BNaO3Zn (space group C2/c)
functional: r2SCAN meta-GGA
electron band mass: 0.46 m_0

Zr3GeO8 (space group I-42m), -2% uniaxial strain along [110]
functional: PET-MAD-S 1.6 (machine-learned potential)
V/N: 11 Å³/atom
observed: unstrained Zr3GeO8 (I-42m): volume 10.91 Å³/atom (diffraction)

zirconium tetrachloride (ZrCl4) (space group P2/c), uniaxially strained by -3% along [010]
functional: MACE-MPA-0+D3(BJ) (machine-learned potential)
energy relative to the unstrained structure: 1.562 meV per atom
σ (uniaxial, tension positive): -0.614 GPa

PtSeTe (space group P3m1), uniaxially strained by +1% along [1-100]
functional: r2SCAN+D3(BJ)
lattice parameter a: 3.930 Å
lattice parameter c: 5.075 Å
ρ_calc: 9.895 g/cm³
nearest-neighbor distance averaged over all atoms: 2.604 Å
shortest Se–X distance (X in the first shell): 2.583 Å
maximum distance from Se to its first-shell neighbors: 2.594 Å

FeMnPt6 (space group P4/mmm), biaxially strained by +1% in the (001) plane
functional: DFT (PBE)
lattice parameter a: 3.955 Å
lattice parameter c: 7.757 Å
ρ_calc: 17.54 g/cm³
nearest-neighbor distance averaged over all atoms: 2.761 Å
shortest Pt–X distance (X in the first shell): 2.753 Å
maximum distance from Pt to its first-shell neighbors: 2.796 Å

NaLiS2 (space group P3m1), +1% biaxial strain in the (0001) plane
functional: PBEsol+D3
computed lowest direct bandgap: 1.154 eV

Hf2S6Zr, sheet, -0.75% in-plane biaxial strain
functional: DFT (PBEsol)
VBM depth below vacuum: 6.3 eV

magnesium titanate (MgTiO3) (space group P4mm), at 15 GPa
functional: DFT-LDA
V/N: 10 Å³/atom
observed: MgTiO3 (R-3) at ambient pressure: volume 10.25 Å³/atom (diffraction)

AgBr2K (space group P-3m1)
functional: r2SCAN meta-GGA
electron band mass: 0.32 m_0

PbTaTe3 (space group P6_3/mmc)
functional: SCAN
electronic density of states near the Fermi level (within about 0.2 eV): 0.561 states/eV per atom

B3GaN2Sb2 (space group Pmm2)
functional: rVV10
V/N: 16 Å³/atom

Ba2BiPSr (space group P4/mmm)
functional: MACE-MPA-0 (machine-learned potential)
frequency of the lowest Γ-point optical mode (negative values denote imaginary frequencies): 33.66 cm-1